Simulation summary

monoclinic ordered Si0.5Ge0.5 (Cm), ε_biax = -1.6% in the (010) plane
functional: DFT (PBE)
a: 12.95 Å
length of lattice vector b: 4.000 Å
c-axis length: 5.521 Å
ρ: 3.879 g/cc
mean nearest-neighbour (NN) spacing: 2.379 Å
shortest bond length from Si to its first coordination sphere: 2.342 Å

Ba3In2O6 (I4/mmm), -2.4% biaxial strain in the (100) plane
functional: PBEsol0
theoretical Eg: 2.99 eV
experiment: unstrained Ba3In2O6 (tetragonal, I4/mmm): band gap 2.8 eV (powder)

trigonal WMo2S4Se2 (P3m1)
functional: PBE0@PBE
theoretical Eg: 1.85 eV

Ga6Al2TeSe7 (P3m1), at 2 GPa
functional: r2SCAN+D3(BJ)
volume change: -5.469 %

trigonal Al3B5N6P2 (P3m1)
functional: r2SCAN+rVV10
remark: doubtful
heat of formation: -0.30 eV per atom

tetragonal magnesium mercury nitride (MgHg2N2) (I4/mcm)
functional: DFT-LDA
remark: doubtful: it includes the strain energy of another functional's geometry
heat of formation: 1.01 eV per atom

Au10InBi (C2), -1.5% biaxial strain in the (100) plane
functional: DFT (PBEsol)
volume: 18.2 Å3/atom

CsCl-type ScRu
functional: DFT (r2SCAN)
remark: without LO-TO splitting
highest-frequency Γ mode without LO–TO splitting: 213 cm^-1

tetragonal cobalt nickel silicide (CoNiSi4) (I41/amd)
functional: DFT (PBE)
a: 5.388 Å
c-axis length: 10.73 Å
ρ: 4.905 g/cc
mean nearest-neighbour (NN) spacing: 2.322 Å
shortest bond length from Si to its first coordination sphere: 2.318 Å
d_max from Si to its first coordination shell: 2.341 Å

monoclinic GeCSi10 (Cm), +2.25% [010]/[001] shear strain
functional: PET-MAD-S 1.6 (machine-learned potential)
lowest optical phonon frequency at Γ (imaginary shown as negative): 115.4 cm^-1

orthorhombic tungsten molybdenum nitride (W2MoN3) (Amm2), ε_biax = +2% in the (001) plane
functional: DFT (PBEsol)
DOS within ~0.2 eV of EF: 0.537 states/eV per atom
energy relative to the unstrained structure: 19.53 meV per atom
average in-plane normal stress (+ tensile, − compressive): 15.28 GPa

monoclinic ordered Ge0.25Si0.75O2 (P2/m)
functional: PW91
theoretical direct band gap: 3.553 eV